{"formula": "CuAu-ordered In0.5Ga0.5Sb", "sg": "#115", "xc": "DFT (r2SCAN)", "remark": "doubtful", "elastic stiffness coefficient c44 [GPa]": 32.35, "Voigt-Reuss-Hill Poisson ratio ν_VRH": 0.262, "empirically predicted hardness H_V [GPa]": 3.803, "longitudinal sound speed in the polycrystalline material [km s⁻¹]": 3.747, "polycrystalline shear wave velocity [km s⁻¹]": 2.128, "Debye temperature derived from elastic moduli [K]": 222.0}
{"formula": "KYHf2O6", "sg": "P4/mmm", "xc": "TPSS", "harmonic mean of the directional hole effective masses [m0]": 1.554}
{"formula": "Nb2Ti2HfN5", "sg": "#166", "case": "-2.4% axial strain in the [11-20] direction", "xc": "DFT (PBEsol)", "unit-cell parameter c [Å]": 37.99, "density [g/cm³]": 8.721, "mean nearest-neighbour (NN) spacing [Å]": 2.135, "shortest Hf nearest-neighbour distance [Å]": 2.199, "largest Hf–ligand distance in the first coordination shell [Å]": 2.214, "average transverse strain [%]": 0.654}
{"formula": "BaAlSiH", "sg": "P3m1", "case": "+1% biaxial strain in the (0001) plane, other dimensions held", "xc": "DFT (PBE)", "lowest q = 0 optical phonon frequency ν_opt (minus sign if imaginary) [cm-1]": 133.7}
{"formula": "Ga2In6Te7S", "sg": "#38", "case": "+2% axial strain in the [100] direction", "xc": "DFT (r2SCAN)", "E_strain [meV/atom]": 2.145, "uniaxial stress σ (positive in tension) [GPa]": 1.128}
{"formula": "HfTiO4", "sg": "Cm", "case": "+2% biaxial strain in the (010) plane", "xc": "DFT (PBE)", "remark": "doubtful", "harmonic mean of the directional hole effective masses [m0]": 4.219}
{"formula": "Fe4TiY", "sg": "#216", "xc": "DFT-LDA", "remark": "doubtful", "electronic density of states near the Fermi level (within about 0.2 eV) [states/eV per atom]": 1.034, "spin polarisation of the electronic states near the Fermi level [%]": 3.78, "largest on-site spin moment [μ_B]": 1.589}
{"formula": "MoWS2Se2", "sg": "#6", "expt.": "MoWS2Se2 (alloy, P63/mmc): optical gap = 1.74 eV (nanostructure, UV-Vis absorbance)", "xc": "GW (G₀W₀@PBE)", "computed direct gap E_g,dir [eV]": 1.915}
{"formula": "ordered InCl0.5Br0.5", "sg": "#123", "xc": "DFT (PBE)", "average volume per atom [Å3/atom]": 30.3}
{"formula": "ordered PtIn1.5Al0.5", "sg": "#65", "xc": "DFT (PBEsol)", "electronic density of states near the Fermi level (within about 0.4 eV) [states/eV per atom]": 0.394}
{"formula": "ordered Al0.5In0.5", "sg": "#123", "xc": "DFT (r2SCAN)", "electronic density of states near the Fermi level (within about 0.2 eV) [states/eV per atom]": 0.408, "mean Fermi velocity ⟨v_F⟩ [10⁵ m/s]": 14.68}
{"formula": "ordered Al0.25Ga0.75N", "sg": "#6", "xc": "DFT (PBE)", "lowest q = 0 optical phonon frequency ν_opt (minus sign if imaginary) [cm-1]": 137.6, "average high-frequency dielectric constant": 5.552, "mean long-wavelength refractive index": 2.356}